DFT results

[PBEsol] Ru3NiGeSi3 in Pm: mean distance from the Ru site to its 10 nearest neighbours = 2.628 Å
[PBEsol] delta-NbN, at 1.5 gigapascals (remark: without LO-TO splitting): highest zone-center phonon = 414 cm-1
[MACE-MPA-0 (machine-learned potential)] 14H-SiC, (0001) biaxial strain, ε = +1.6%: volume = 10.9 Å³/atom [experiment: unstrained SiC (P3m1): volume 10.35 Å³/atom (diffraction)]
[PBEsol] ZrSiC2 in P3m1: density = 4.529 g/cm³, mean distance to the nearest neighbour = 1.981 Å, lattice constant a = 3.292 Å, lattice constant c = 16.80 Å, mean distance from the Zr site to its 4 nearest neighbours = 2.139 Å
[GFN1-xTB (tight binding)] NbMoS4 in P-6m2: volume = 17.0 Å³/atom
[r2SCAN] Fe6GaBi in P-6m2, FM: density of states within about 0.2 eV of the Fermi level = 0.517 states/eV per atom, spin polarisation near the Fermi level = -36.41 %, largest spin moment on one atom = 2.808 μB
[PET-OMAD-S (machine-learned potential)] ordered ScGa0.5Al0.5 in Cmmm, (100) biaxial strain, ε = +2.4%: energy relative to the unstrained cell = 8.622 meV/atom, mean in-plane stress, positive in tension = 3.046 GPa
[PET-OMat-S (machine-learned potential)] ordered KCl0.5Br0.5 in R-3m, (0001) biaxial strain, ε = +2.25% (remark: without LO-TO splitting): highest zone-center phonon = 132 cm-1
[PBEsol] Ag2AuSn in Pm, on the lattice of Ag2CuSn: density of states within about 0.2 eV of the Fermi level = 0.273 states/eV per atom
[r2SCAN] WSO6 in P4mm: computed smallest direct gap = 1.714 eV
[MACE-MPA-0 (machine-learned potential)] Co3NiCu4 in C2, (100) biaxial strain, ε = +0.5%: energy relative to the unstrained cell = 0.606 meV/atom, mean in-plane stress, positive in tension = 1.675 GPa
[PBEsol] BaPSe3 in P21/c, on the lattice of BaPS3: hole mass (harmonic mean over directions) = 0.794 m_e
[PBEsol] FeSi in P63/mmc, wurtzite input cell: density of states within about 0.2 eV of the Fermi level = 1.082 states/eV per atom, mean Fermi velocity = 2.674 10⁵ m/s, spin polarisation near the Fermi level = -50.06 %, largest spin moment on one atom = 1.381 μB, energy relative to the P213 structure = 859.2 meV/atom
[SCAN] ordered In0.5Sc0.5N in P-4m2: formation energy = -0.98 eV/atom
[PBE0@PBE] double perovskite Ba2MgWO6, -4.5% strain along [001], no Poisson relaxation: computed smallest direct gap = 5.427 eV
[PBEsol] ScBi2AlO6 in R-3 (remark: doubtful): electron effective mass = 0.52 m_e